Calculations on NaSbO2 [P4mm] (+2% biaxial strain in the (110) plane) with DFT (PBEsol) yield an average nearest-neighbor distance of 2.149 angstrom, a shortest bond length from Sb to its first coordination sphere of 2.101 angstrom, a distance from Sb to its farthest first-shell neighbor of 2.101 angstrom and a strain perpendicular to the (110) plane of -0.391 %.
Calculations on MgS [P63mc] (-1.5% uniaxial strain along [1-100], other dimensions held) with DFT (PBE) yield an elastic strain energy of 1.394 meV atom⁻¹ and a uniaxial stress (+ tensile, − compressive) of -1.297 GPa.
Calculations on monoclinic HfO2 with DFT (PBE) yield an a-axis lattice constant of 5.167 angstrom, a unit-cell edge length b of 5.218 angstrom, a unit-cell parameter c of 5.343 angstrom, a D_calc of 9.848 g/cm3, an average nearest-neighbor distance of 2.094 angstrom and an angle between the a and c axes of the conventional cell of 99.73 °. Measurements on it find a = 5.116, b = 5.172, c = 5.295 Å (on the paper's own axes) and a density of 10.108 g/cm³ (monoclinic, baddeleyite type, 298 K, X-ray density).
With DFT (PBEsol), we obtain for AlBN2 [P3m1] (at 16 GPa) a lowest q = 0 optical phonon frequency ν_opt (minus sign if imaginary) of 298.1 1/cm and an average electronic part of the relative permittivity of 4.876.
With DFT (PBE), we obtain for trigonal ZnMg2O3 [P-3m1, #164] (+3% uniaxial strain along [0001], other dimensions held) a low-frequency dielectric constant of 18.3.
With DFT-LDA, we obtain for NiAs-type CuSn [P63/mmc, #194] (-0.5% uniaxial strain along [0001]) a lowest q = 0 optical phonon frequency ν_opt (minus sign if imaginary) of 125.7 1/cm.
Calculations on Pb4SSe3 [Pm] (at 6 GPa) with optB88-vdW yield a calculated smallest direct gap of 0.748 eV.
Calculations on cubic AlCu2W [Fm-3m, #225] with MACE-MPA-0 (machine-learned potential) yield a volume per atom of 13.4 Å3/atom.
Calculations on rhombohedral ordered ZnS0.5Se0.5 [R3m, #160] (+2.25% uniaxial strain along [1-100]) with DFT (PBE) yield a volume per atom of 22.0 Å3/atom.
With DFT (PBE), we obtain for tetragonal SnH [P42/mmc, #131] a DOS within ~0.2 eV of EF of 0.281 states/eV per atom and a Fermi velocity averaged over the Fermi surface of 9.661 10⁵ m/s.
With DFT (r2SCAN), we obtain for chalcopyrite SnCdAs2 a volume per atom of 28.4 Å3/atom.
Calculations on monoclinic MnSr3O4F [Cc, #9] with DFT (r2SCAN) yield a largest local magnetic moment (spin contribution) of 3.530 Bohr magnetons.